First-principles data

- B2 ScAl (Pm-3m): optB88-vdW elastic tensor component C44 86.50 GPa, Poisson's ratio (Hill) 0.285
- barium ruthenium lead oxide Ba₂RuPbO₆ (P4/mmm, no. 123), +3.6% strain applied along the [100] axis: PBEsol largest atomic spin magnetic moment 1.874 μB, energy relative to the unstrained structure 10.53 meV per atom, applied uniaxial stress (σ > 0 for tension) 6.458 GPa
- zirconium(IV) silicate (P2₁2₁2, no. 18): MACE-MPA-0 (machine-learned potential) formation energy -2.95 eV per atom [measured: ZrSiO4 (zircon, I41/amd): formation enthalpy -2033.4 kJ/mol (298 K)]
- zinc-blende Si₀.₅Ge₀.₅, applied [110]–[001] shear of +1.8%: PBE (remark: without LO-TO splitting) top zone-centre optical mode 403 cm^-1 [measured: Si0.5Ge0.5 (diamond-type random alloy, Fd-3m): highest zone-centre phonon 490 cm⁻¹ (film, 300 K, Raman scattering)]
- lead zinc selenide PbZnSe₂ (P3m1, no. 156), at p = 4 GPa: PBE directionally averaged hole effective mass (harmonic mean) 0.412 m0
- Li6PAs (P-6m2), +1.5% biaxial strain in the (10-10) plane: AM05 directionally averaged hole effective mass (harmonic mean) 0.487 m0, energy relative to the unstrained structure 2.033 meV per atom, average of the two in-plane principal stresses (tension taken as positive) 1.316 GPa
- intermetallic Mn₃Pt (Pm3̄m, no. 221): PBE (remark: not the ground state) elastic tensor component C12 166.5 GPa, elastic tensor component C44 217.8 GPa, largest atomic spin magnetic moment 0.764 μB, Poisson's ratio (Hill) 0.217, isotropic aggregate V_P 6.240 km/s, polycrystalline transverse sound velocity 3.751 km/s [measured: ordered moment 3 μB (cubic, for Mn, 77 K)]
- double perovskite O₆Pb₂SbSc: PBE volumetric mass density 8.201 g cm⁻³, average nearest-neighbor distance ⟨d_NN⟩ 2.188 Å, a-axis length 8.185 Å, mean Sb-site bond distance (CN = 6) 1.999 Å [measured: a = 8.105 Å (double perovskite)]
- intermetallic Pt₂Ga (P6̄2m, no. 189): LDA mean atomic volume 14.5 Å³ per atom [measured: Pt2Ga (Pmma): volume 14.74 Å³/atom (diffraction)]
- TlCu4S3 (P4/mmm): r2SCAN average DOS within approximately ±0.2 eV of the Fermi level 0.457 states/eV per atom
- In2Al2N3P (Pmm2): r2SCAN longest N–neighbour distance in the first coordination sphere 2.192 Å
- matlockite-type BaFI (P4/nmm): PBE+D3 (remark: doubtful) directionally averaged hole effective mass (harmonic mean) 0.888 m0
- magnesium zinc tin oxide MgZnSn₂O₆ (R3, no. 146): PBEsol m_e* 0.24 m0
- Ge₂Si₂Ti₃Zr (Pm, no. 6), at p = 4 GPa: r2SCAN mean atomic volume 15.7 Å³ per atom
- C15 ScAl2 (Fd-3m), +1.5% biaxial strain in the (001) plane: WC mean atomic volume 18.3 Å³ per atom
- O₇Sb₂Ti₂ (Fd3̄m, no. 227): RPBE m_e* 0.74 m0
- yttrium cobalt germanide Y₄Co₇Ge₆ (Im3̄m, no. 229): PBE mean atomic volume 15.8 Å³ per atom
- barium aluminum vanadium selenide Ba₂AlVSe₆ (P4/mmm, no. 123): PBE average DOS within approximately ±0.2 eV of the Fermi level 0.747 states/eV per atom, spin polarization near E_F 49.49 %, largest atomic spin magnetic moment 0.964 μB
- cubic Laves phase Au₂Na, +1.5% strain applied along the [110] axis: LDA (VWN) computed E_gap 0.00 eV
- CGeSi₂ (P3m1, no. 156), under biaxial strain of +2% in the (101̄0) plane: PET-OMAD-S (machine-learned potential) energy relative to the unstrained structure 8.492 meV per atom, average of the two in-plane principal stresses (tension taken as positive) 4.466 GPa
- L12 FeNi₃, under biaxial strain of -1% in the (001) plane: PBE mean atomic volume 11.0 Å³ per atom [measured: unstrained FeNi3 (Pm-3m): volume 11.14 Å³/atom (diffraction)]
- Al4P2AsSb (Cm), +3% uniaxial strain along [010]: LDA m_e* 0.36 m0
- manganese silicon nitride (Pna2₁, no. 33), under biaxial strain of -1% in the (010) plane: LAK computed E_gap 2.72 eV [measured: unstrained MnSiN2 (Pna21): band gap 3.5 eV (powder, diffuse reflectance)]
- VW2CN2 (P3m1): PET-OMat-S (machine-learned potential) mean atomic volume 10.0 Å³ per atom